Simulation summary

the (010) monoclinic Zn2BeTe3 surface (Cc) (slab: large) was studied in the study of adsorption in HSE06 (starting from r2SCAN+rVV10's structures), where its adsorption energy of H2O by HSE06 equals -0.99 eV.
Within r²SCAN, the (100) B-Ta2O5 surface is found to have an adsorption energy of whole CH4 in r2SCAN of -0.14 eV.
Measurements on MgAl2S4 (Pnma) find an optical gap of 4.33 eV (at 13 K, by optical absorption, on a single crystal). trigonal MgAl2S4 (P-3m1) was studied in r2SCAN+rVV10, where its calculated band gap equals 2.46 eV.
Within r2SCAN+rVV10, against HSE06's band edges, phosphorus incorporated on the sulfur sublattice in monoclinic Ag3Al5S9 (C2) is found to have a defect's donor level, below the conduction-band bottom of 2.48 eV, a dopant acceptor level above the valence-band top of 1.43 eV and a defect's deepest level, from the nearer band edge of 1.43 eV.
Within r²SCAN, MnCoB8 (P2/m) is found to have a largest atomic moment of 0.79 μB, a magnetisation of 0.29 T, a size of the spin polarisation at Fermi level of 25 % and a lead of parallel spins over the best other order of 8 meV per magnetic atom.
Within r2SCAN+rVV10, against HSE06's band edges, the hydrogen interstitial in orthorhombic InAl2P3 (Cmc21) is found to have a defect's donor level, below the conduction-band bottom of 1.23 eV, a defect's acceptor level, above the valence-band top of 1.31 eV, a defect's deepest level, from the nearer band edge of 1.23 eV and a formation energy of interstitial H⁺ at the valence-band top of 0.74 eV.
rhombohedral TiV4O12 (R-3) was studied in r²SCAN, where its magnetic moment equals 0.00 μB/atom.
trigonal Ba2NiPt2 (P-3m1) was studied in r²SCAN, where its magnetic moment equals 0.00 μB/atom.
Within r2SCAN+U+rVV10, monoclinic Sr5CuO3(O2)3 (P2/c) is found to have a bulk modulus of 90 GPa.
hexagonal MgSe (P63/mmc) was studied in the study of doping limits (r2SCAN, against HSE06's band edges), where its p-type doping limit above the valence-band top equals -0.04 eV, its n-type doping limit below the conduction-band bottom equals -0.05 eV and its higher doping limit equals -0.04 eV.
Within HSE06, monoclinic LiCu2Mg2Be2Al3S10 (P21) is found to have a calculated least direct gap of 4.02 eV.
Within r2SCAN+rVV10, against HSE06's band edges, magnesium incorporated on the aluminum sublattice in orthorhombic Ba2BiAlSeS4 (Pnma) is found to have a defect's donor level, below the conduction-band bottom of 2.38 eV, a Mg's acceptor level above the valence-band top of 0.72 eV and a defect's deepest level, from the nearer band edge of 0.72 eV.
Within r²SCAN, the (0001) rhombohedral CoNi2Cu4 surface (R-3m) (slab: large) is found to have an adsorption energy of H by r2SCAN of -0.30 eV, an adsorption energy of S by r2SCAN of -1.22 eV and an adsorption energy of H less that of S by r2SCAN of 0.92 eV.
the (20-21) trigonal GeSi2O6 surface (P32) was studied in r²SCAN (remark: may be polar), where its surface energy equals 1.73 J/m2.
tetragonal In2AsSe (P4/mmm) was studied in r²SCAN, where its bulk modulus equals 67 GPa.
Within rev-vdW-DF2, rhombohedral TlBi2Te4 (R-3m) is found to have a volume of 34.1 Å³/atom.
Within r2SCAN+rVV10, SrLaSbSe4 (Pnma) is found to have a density of 5.61 g/cm³, an energy above competing phases of 11 meV/atom and a cohesive energy of 4.45 eV/atom.
triclinic CaY6Mn5O18 (P1) was studied in r2SCAN+U, where its shear modulus equals 69 GPa and its Young's modulus equals 183 GPa.
Within r²SCAN, orthorhombic MgNiIr5CdB2 (Cmmm) is found to have a lead of parallel spins over the best other order of -8 meV per magnetic atom.
orthorhombic CaGeOSe2 (P212121) was studied in r2SCAN+rVV10, where its magnetic moment equals 0.00 μB/atom.
Within HSE06, Na2Mg5B4N8 (C222) is found to have a calculated band gap of 3.54 eV.
Within r²SCAN, monoclinic Li3Zn4NbS8 (P2) is found to have a density of 3.20 g/cm³, an energy above competing phases of 88 meV/atom and a cohesive energy of 3.62 eV/atom.
The ruthenium interstitial in orthorhombic ZnHfSiO4F2 (Pna21) was studied in the study of a defect (r2SCAN, against HSE06's band edges), where its defect's formation energy in mid-gap, under the growth that favours it equals 4.75 eV and its interstitial's formation energy in mid-gap, from its element equals 4.75 eV.
the (10-10) hexagonal SrNi3In2 surface (P6/mmm) (NM calculation) was studied in r²SCAN, where its surface energy equals 1.15 J/m2.
triclinic Ti5W7O20(PO4)8 (P-1) was studied in r2SCAN+U, where its density equals 4.42 g/cm³ and its energy above competing phases equals 46 meV/atom.
monoclinic SnO(SeO4) (C2/c) was studied in G0W0@r2SCAN (with r2SCAN's spin-orbit coupling added), where its calculated least direct gap by G0W0 with spin-orbit coupling equals 4.66 eV and its calculated excess of the least direct gap over the band gap by G0W0 with spin-orbit coupling equals 0.00 eV.
Within GGA-PBEsol, the (211) tetragonal Fe4Ni5Al10 surface (I4/m) (NM calculation) is found to have a work function of 4.65 eV.
Within HSEsol, cubic ZnCo2S4 (Fd-3m) is found to have a formation energy of -0.71 eV/atom.
tetragonal ordered InSb0.25P0.75 (I-42m) was studied in r2SCAN+rVV10, where its density equals 5.08 g/cm³, its energy above competing phases equals 28 meV/atom and its cohesive energy equals 3.29 eV/atom.
orthorhombic Zn3AsTe2 (Pbca) was studied in r2SCAN+rVV10, where its density equals 6.10 g/cm³, its energy above competing phases equals 131 meV/atom and its cohesive energy equals 2.48 eV/atom.
LiRh3Ga2 (P-6m2) was studied in r²SCAN, where its formation energy equals -0.42 eV/atom.
triclinic Al8V7SiO28 (P1) was studied in HSE06, where its formation energy equals -2.81 eV/atom.